Calculated properties

UO2Cl2 [Pnma] by r2SCAN+rVV10 => bulk modulus 33 GPa
Pb3Hf2O10 [Pca21], (130) surface by r2SCAN => surface energy 1.3 J/m²
TiO2-II [Pbcn] by HSE06 => calculated band gap 4.2 eV [measured: TiO2 (Pbcn): band gap = 3.18 eV (powder, nanostructure, valence-loss EELS and UV-VIS diffuse reflectance)]
BeGa23Nb5PO48 [P1] by r2SCAN (remark: the magnetic order is undecided) => largest atomic moment 0.40 μB
Cd6ZnSb2Te4 [P21/c], (103) surface by r2SCAN+rVV10 (remark: perhaps lowered by a distortion) => surface energy 0.6 J/m²
Co3Ir [P21/m] by r2SCAN => largest atomic moment 2.01 μB, magnetisation 1.50 T, size of the spin polarisation at Fermi level 41 %, lead of parallel spins over the best other order 37.3 meV per magnetic atom
Ni2GaGe3 [Pn-3m], P as a dilute alloying solute by r2SCAN => heat of solution of P -0.05 eV, heat of solution of P at saturation 0.64 eV, change of volume by one atom of P -2.5 Å³, excess of the heat at saturation over that from the element 0.69 eV
Heusler Cu2HfAl [Fm-3m], (111) surface by r2SCAN => surface energy 2.0 J/m²
La4C9 [R3c] by r2SCAN => energy of formation -0.3 eV per atom
ordered Ge0.05Si0.95C [Pm], (010) surface by band alignment (HSE06, as a correction to r2SCAN+rVV10) => margin for making hydrogen at pH 7 by HSE06 0.92 eV, margin for making oxygen at pH 7 by HSE06 0.91 eV, limiting margin for splitting neutral water by HSE06 at the most stable face 0.91 eV
Ag2CdGeSe4 [I-4] by HSE06 => calculated least direct gap 1.16 eV
BaCuAu [P63/mmc] by r2SCAN => surface energy of the lowest termination of the easiest face 0.43 J/m², work function of the lowest termination of the easiest face 2.22 eV